Computed values

When Sr4AlGa3O10 (space group #42) is calculated with DFT-LDA (remark: doubtful), the directionally averaged hole effective mass (harmonic mean) is 1.429 m_0. When Lu6TeS12 (space group #148) is calculated with r2SCAN meta-GGA, the bulk modulus B is 74 GPa. When Pd3TeSe (space group #146) is calculated with GGA-PBEsol, the cell volume per atom is 19.5 Å3/atom. We ran HSE06 hybrid DFT on BiGaF6 (space group #148) and found that its theoretical band gap Eg is 6.44 eV. When KAg2PS4 (space group I-42m) is calculated with HSE06 hybrid DFT, the unit-cell parameter a is 6.621 Å, the c-axis length is 8.471 Å, the volumetric mass density is 3.703 g/cc and the nearest-neighbor distance averaged over all atoms is 2.335 Å. Measurements on it find a = 6.598, c = 8.155 Å (single crystal, 293 K, single-crystal X-ray diffraction). When PdPtH6 (space group #148) (+0.8% biaxial strain in the (10-10) plane) is calculated with r2SCAN+SOC, the cell volume per atom is 8.6 Å3/atom. We ran GGA-PBEsol on Ba10InGa (space group #139) and found that its bulk modulus B is 11 GPa. We ran r2SCAN+SOC on Ba2IrZnN (space group P4/mmm) (+1% uniaxial strain along [110]) and found that its near-Fermi-level density of states (DOS, window half-width ≈ 0.2 eV) is 0.438 states/eV per atom, its E_strained − E_unstrained is 0.326 meV/atom and its uniaxial stress (tension positive) is 0.413 GPa.